First-principles data

| crystal | space group | case | theory | remark | result | experimental value |
|---|---|---|---|---|---|---|
| ordered PbSn<sub>0.5</sub>Ge<sub>0.5</sub> | No. 115 | uniaxially strained by -3% along [110] | rVV10 | - | density of states within about 0.2 eV of the Fermi energy 0.215 states/eV per atom; mean Fermi speed 6.820 10⁵ m/s | - |
| NiFe | P2/m | - | vdW-DF-cx | - | density of states within about 0.2 eV of the Fermi energy 0.822 states/eV per atom; spin polarization around the Fermi energy -58.63 %; largest atomic spin magnetic moment 2.662 μ_B | Fe0.5Ni0.5 (alloy, Fm-3m): ordered moment 2.54 μB (single crystal, for Fe, 300 K, disordered, neutron scattering) |
| NbOS | - | sheet | PBE | - | density of states within about 0.2 eV of the Fermi energy 1.207 states/eV per atom | - |
| LiAl2 | Fm-3m | - | r2SCAN | - | density of states within about 0.2 eV of the Fermi energy 0.344 states/eV per atom; mean Fermi speed 11.72 10⁵ m/s | - |
| TaMoS2Se2 | P3m1 | -4.5% biaxial strain in the (0001) plane | PW91 | - | density of states within about 0.2 eV of the Fermi energy 0.496 states/eV per atom | - |
| TiCoNiSi<sub>3</sub> | No. 160 | - | revTPSS | - | density of states within about 0.2 eV of the Fermi energy 0.467 states/eV per atom | - |
| TaPb<sub>2</sub>CGe<sub>2</sub> | No. 156 | pressurized to 1.5 GPa | PBEsol | - | density of states within about 0.2 eV of the Fermi energy 0.460 states/eV per atom | - |
| NiSbSe4 | P2/m | - | PBEsol | - | density of states within about 0.2 eV of the Fermi energy 0.479 states/eV per atom | - |
| B2 ScCu | No. 221 | - | LDA | - | density of states within about 0.2 eV of the Fermi energy 0.713 states/eV per atom; mean Fermi speed 4.629 10⁵ m/s | - |
| InNbS3 | - | sheet, -0.75% biaxial strain in its plane | PBE | doubtful | density of states within about 0.2 eV of the Fermi energy 0.370 states/eV per atom | - |
| GaAlNAs | No. 156 | applied [0001]–[1-100] shear of +4.5% | revPBE | - | density of states within about 0.2 eV of the Fermi energy 0.139 states/eV per atom | - |
| WVS₄ | P6̄m2 | - | LDA | - | density of states within about 0.2 eV of the Fermi energy 0.507 states/eV per atom; largest atomic spin magnetic moment 0.000 μ_B | - |
| Ni<sub>3</sub>Cu<sub>3</sub>Sn<sub>2</sub> | No. 160 | pressurized to 20 GPa | LDA | - | density of states within about 0.2 eV of the Fermi energy 0.393 states/eV per atom | - |
| ordered Hf<sub>0.5</sub>Zr<sub>0.25</sub>Ti<sub>0.25</sub>Si | No. 6 | -1.6% (010) biaxial strain | revPBE | - | density of states within about 0.2 eV of the Fermi energy 0.241 states/eV per atom | - |
| In2AlAsSb2 | P3m1 | +1.6% biaxial strain in the (0001) plane, other dimensions held | r2SCAN+SOC | doubtful | density of states within about 0.2 eV of the Fermi energy 0.027 states/eV per atom | - |
| TiMoCo<sub>6</sub> | No. 187 | - | r2SCAN | - | density of states within about 0.2 eV of the Fermi energy 0.820 states/eV per atom | - |
| TaNb<sub>2</sub>CN<sub>2</sub> | No. 71 | +3% biaxial strain parallel to (001), zero out-of-plane strain | PBEsol | - | density of states within about 0.2 eV of the Fermi energy 0.467 states/eV per atom; strain energy E<sub>s</sub> 42.35 meV/atom; avg. in-plane stress (+ = tension) 19.94 GPa | - |
| CdI2-type titanium ditelluride | - | - | PBE | - | density of states within about 0.2 eV of the Fermi energy 0.480 states/eV per atom; mean Fermi speed 4.276 10⁵ m/s | - |
| PtCo | C2/m | - | PBEsol | - | density of states within about 0.2 eV of the Fermi energy 0.987 states/eV per atom; mean Fermi speed 3.185 10⁵ m/s; spin polarization around the Fermi energy -64.82 %; largest atomic spin magnetic moment 1.954 μ_B | PtCo (CuAuI type, P4/mmm): ordered moment 1.6 μB (for Co, ordered) |
| TiNbCu4Al2 | Pmm2 | - | PBE | - | density of states within about 0.2 eV of the Fermi energy 0.729 states/eV per atom | - |
| body-centered cubic molybdenum | - | pressurized to 1.5 GPa | revPBE | - | density of states within about 0.2 eV of the Fermi energy 0.630 states/eV per atom; mean Fermi speed 7.849 10⁵ m/s; ħω_p (directional average) 8.572 eV; (ρλ)_avg over directions 6.067 10⁻¹⁶ Ω m² | Mo (Im-3m): product of resistivity and mean free path 6.2 10⁻¹⁶ Ω m² (film, 295 K, by Fuchs' model, Fuchs-Sondheimer fit of resistivity against thickness); Mo (Im-3m) at ambient pressure: plasma energy 7.46 eV (Drude fit by eye to infrared optical constants) |
| NbWCN | Pmm2 | - | PBEsol | - | density of states within about 0.2 eV of the Fermi energy 0.125 states/eV per atom | - |
| Pt<sub>3</sub>PdGeSi<sub>3</sub> | No. 6 | +3% (100) biaxial strain | PBEsol | - | density of states within about 0.2 eV of the Fermi energy 0.291 states/eV per atom; strain energy E<sub>s</sub> 20.25 meV/atom; avg. in-plane stress (+ = tension) 7.336 GPa | - |
| RuCoNi<sub>2</sub> | No. 160 | lattice parameters set to FeCoNi<sub>2</sub> values | PBEsol | - | density of states within about 0.2 eV of the Fermi energy 1.292 states/eV per atom; spin polarization around the Fermi energy -21.72 %; largest atomic spin magnetic moment 1.559 μ_B | - |